Calculated properties

Crystal; Symmetry; Case; Theory; Remark; V/N [Å^3/atom]; observed
BaSnO2Te; P4/mmm, no. 123; -; PBE+D3(BJ); -; 22.4; -
RbKCoF4; P-1, no. 2; -; PBE+U; -; 16.9; -
CdGeAs4C2; P-6m2, no. 187; -; MACE-MPA-0 (machine-learned potential); -; 17.3; -
rhombohedral GeTe; -; -; DFT (PBEsol); -; 26.2; GeTe (Fm-3m): volume 26.81 Å³/atom (diffraction)
Sc2InN3; C2/m, no. 12; -; DFT (PBEsol); -; 11.7; -
Al3B5N8; Cm, no. 8; -; PET-MAD-S 1.6 (machine-learned potential); -; 11.4; -
CoCu; P-6m2, no. 187; +0.75% biaxial strain in the (10-10) plane; DFT (PBEsol); -; 11.1; -
ordered Sn0.5Si0.5O2; I-4, no. 82; -; DFT (PBE); -; 18.5; -
CsVBr3; P6_3/mmc, no. 194; +3% biaxial strain in the (10-10) plane; r2SCAN meta-GGA; not the ground state; 34.1; unstrained CsVBr3 (P63/mmc): volume 31.36 Å³/atom (diffraction)
ordered PbS0.2Te0.8; I4/mmm, no. 139; -; AM05; -; 32.8; -
Cs2MnS2; Ibam, no. 72; +0.75% uniaxial strain along [001]; PET-OMat-S+D3(BJ) (machine-learned potential); -; 32.4; unstrained Cs2MnS2 (Ibam): volume 33.54 Å³/atom (diffraction)
IrRhPt6; P-6m2, no. 187; -; r2SCAN meta-GGA; -; 15.1; -